Computed values

r2SCAN+rVV10, at 300 K with vibrations gives Al3 Si1 (#221) a phonon-corrected volume V at 300 K from the r2SCAN meta-GGA of 15.64 Å³/atom.
r2SCAN, at 300 K with vibrations gives antiperovskite La3AlN a phonon-corrected volume V at 300 K from the r2SCAN meta-GGA of 26.77 Å³/atom.
r2SCAN, at 300 K with vibrations predicts that Gd3 Pd4 (#148) has a phonon-corrected volume V at 300 K from the r2SCAN meta-GGA of 21.30 Å³/atom.
r2SCAN, at 300 K with vibrations gives Ca2NiRh4B4 (Fmmm) a phonon-corrected volume V at 300 K from the r2SCAN meta-GGA of 13.17 Å³/atom.
In the lab, PdSi (Pnma) shows a volume of 14.51 Å³/atom (diffraction). r2SCAN, at 300 K with vibrations predicts that MnP-type PdSi (Pnma) has a phonon-corrected volume V at 300 K from the r2SCAN meta-GGA of 14.93 Å³/atom.
r2SCAN, at 300 K with vibrations gives Al1 La2 Ni4 Si3 (#115) a phonon-corrected volume V at 300 K from the r2SCAN meta-GGA of 16.57 Å³/atom.
r2SCAN, at 300 K with vibrations gives Hg3BeSe4 (I-42m) a phonon-corrected volume V at 300 K from the r2SCAN meta-GGA of 25.96 Å³/atom.
r2SCAN, at 300 K with vibrations gives lithium orthotitanate (#63) a phonon-corrected volume V at 300 K from the r2SCAN meta-GGA of 10.10 Å³/atom.
r2SCAN, at 300 K with vibrations gives Hf3 Mg1 N4 (#221) a phonon-corrected volume V at 300 K from the r2SCAN meta-GGA of 11.39 Å³/atom.
Experimentally, PbSe (Fm-3m) has a volume of 28.71 Å³/atom (diffraction). r2SCAN+rVV10, at 300 K with vibrations predicts that rock-salt lead(II) selenide has a phonon-corrected volume V at 300 K from the r2SCAN meta-GGA of 29.48 Å³/atom.
r2SCAN, at 300 K with vibrations predicts that chalcopyrite cadmium silicon arsenide (#122) has a phonon-corrected volume V at 300 K from the r2SCAN meta-GGA of 24.11 Å³/atom.
As measured, Ag2 Ge1 S3 (Cmc21) has a volume of 22.06 Å³/atom (diffraction). r2SCAN, at 300 K with vibrations gives Ag2 Ge1 S3 (#14) a phonon-corrected volume V at 300 K from the r2SCAN meta-GGA of 22.70 Å³/atom.